Computed values

1. ordered Hf0.5Zr1.5MoN3 in P-3m1, #164, +0.5% equibiaxial strain in (11-20): PBE electronic density of states near the Fermi level (within about 0.4 eV) 0.415 states/eV per atom
2. Pt-Ga-Pb compound Pt6GaPb in P4/mmm, #123, +0.5% equibiaxial strain in (100): WC calculated band-gap energy 0.00 eV
3. lead bismuth tantalum oxide Pb2BiTaO6 in Amm2, #38: PBEsol electron band mass 0.52 m_e
4. palladium nickel germanide PdNiGe2 in Pmn21, #31: optB88-vdW electronic density of states near the Fermi level (within about 0.2 eV) 0.324 states/eV per atom
5. Gd-Au-In compound GdAuIn4 in Cmcm, #63: PBE+U heat of formation -0.31 eV/atom
6. O2Ti (anatase): LDA cell volume per atom 11.0 Å^3/atom [measured: volume = 11.36 Å³/atom (diffraction)]
7. yttrium silver silicide YAgSi in P-62m, #189: PET-MAD-S 1.6 (machine-learned potential) isotropic shear modulus μ (Hill approximation) 52.10 GPa, Young's modulus E in the Hill approximation 129.7 GPa, single-crystal elastic constant C11 143.3 GPa, single-crystal elastic constant C12 45.50 GPa, single-crystal elastic constant C13 59.03 GPa, single-crystal elastic constant C33 147.7 GPa
8. rutile-type O2Si: LDA calculated band-gap energy 5.30 eV [measured: optical gap = 8.75 eV (single crystal, 290 K, optical absorption threshold)]
9. lanthanum lutetium yttrium oxide LaLuY2O6 in Pm, #6: SevenNet-0+D3(BJ) (machine-learned potential) cell volume per atom 14.0 Å^3/atom
10. MgSc2O4 in I4/mmm: rSCAN electron band mass 0.83 m_e
11. γ-N4Si3 in Fd-3m, #227: LAK relative energy vs. the P63/m polymorph 240.1 meV per atom
12. Nb-Ni compound NbNi3 in Pmmn, #59: r2SCAN electronic density of states near the Fermi level (within about 0.2 eV) 0.622 states/eV per atom
13. barium manganese niobium oxide Ba4MnNbO8 in Cmmm, #65: PBE+U a-axis length 5.881 Å, b lattice parameter 13.20 Å, length of lattice vector c 5.868 Å
14. Ge2Si3Sn in Imm2, #44, -2.4% equibiaxial strain in (001): r2SCAN cell volume per atom 22.4 Å^3/atom
15. HfSe2Te2V, free-standing 2D crystal: PBEsol (remark: doubtful) E_vac − E_F 5.08 eV
16. ordered Sc0.5Al0.5N in P4/mmm, #123: PBE cell volume per atom 10.2 Å^3/atom
17. tantalum titanium nitride Ta2TiN3 in P-6m2, #187, pressurized to 4 GPa: LDA electronic density of states near the Fermi level (within about 0.2 eV) 0.407 states/eV per atom
18. vanadium titanium silicide VTi3Si4 in Pmmm, #47, +1% equibiaxial strain in (001), other strain components zero: MACE-MPA-0 (machine-learned potential) E_strained − E_unstrained 2.598 meV per atom, average in-plane stress (σ_xx + σ_yy)/2 (tensile > 0) 2.881 GPa
19. face-centered cubic Pd: PBEsol single-crystal elastic constant C44 77.16 GPa, ν_VRH 0.379, polycrystalline P-wave velocity 4.777 km/s, transverse elastic wave velocity in the polycrystal 2.108 km/s, Debye temperature from elastic constants 290.2 K [measured: C44 = 71.2 GPa (fcc, 0 K), Poisson's ratio = 0.39 (polycrystal, 295 K), longitudinal speed of sound = 4.68 km/s (polycrystal), transverse speed of sound = 1932 m/s, or 1.932 km/s (polycrystal, 293 K), Debye temperature = 275 K (fcc, calorimetric, approximate)]
20. ordered ZnTe0.5S0.5 in P4/mmm, #123: PBE electronic density of states near the Fermi level (within about 0.2 eV) 0.310 states/eV per atom, ⟨v_F⟩ 5.282 10⁵ m/s
21. AgCuO in Cmcm: PBEsol cell volume per atom 13.2 Å^3/atom
22. zinc-blende GaN in F-43m, #216, uniaxial strain ε = +1.5% along [111]: LDA E_strained − E_unstrained 2.772 meV per atom, uniaxial tensile stress (negative in compression) 5.521 GPa
23. zirconium tantalum niobium nitride ZrTaNbN3 in Imm2, #44, uniaxial strain ε = -0.5% along [100]: PBE cell volume per atom 11.2 Å^3/atom
24. nickel silver tin antimonide NiAg11Sn3Sb in Pm, #6, -1% equibiaxial strain in (100): r2SCAN longest Sb bond length in the first coordination shell 3.328 Å, strain perpendicular to the (100) plane 1.530 %
25. tantalum tin selenide TaSn3Se8, free-standing 2D crystal, both in-plane lattice constants changed by +3%: r2SCAN E_vac − E_F 5.84 eV
26. calcium ruthenium oxide CaRuO3 in Pm-3m, #221, fixed SrRuO3 cell: HSE06 total magnetic moment per atom 0.40 μ_B/atom
27. ordered Ga0.5Al0.5P0.75As0.25 in Pm, #6, +3.6% equibiaxial strain in (100): PET-OMAD-S (machine-learned potential) E_strained − E_unstrained 26.94 meV per atom, average in-plane stress (σ_xx + σ_yy)/2 (tensile > 0) 5.436 GPa
28. AuCdSn2 in P-6m2: SevenNet-l3i5 (machine-learned potential) lowest zone-center optical phonon frequency (negative if imaginary) 19.36 cm⁻¹
29. hafnium cobalt nickel silicide HfCoNiSi2 in F222, #22, atomic ordering with F222 symmetry: PBE density ρ 8.673 g/cm3, average distance from each atom to its closest neighbor 2.369 Å, a-axis length 5.266 Å, b lattice parameter 9.699 Å, length of lattice vector c 15.85 Å
30. CuPt-ordered InP0.5As0.5, uniaxial strain ε = -1% along [0001]: PBE+D3(BJ) cell volume per atom 27.2 Å^3/atom
31. tungsten telluride W5Te8 in P-3m1, #164: PET-OMat-S (machine-learned potential) cell volume per atom 24.4 Å^3/atom
32. Ni2Al in P-3m1, +2% biaxial strain in the (11-20) plane: MEAM (force field) (remark: doubtful: this method may have relaxed the cell to another structure than the given one) cell volume per atom 11.8 Å^3/atom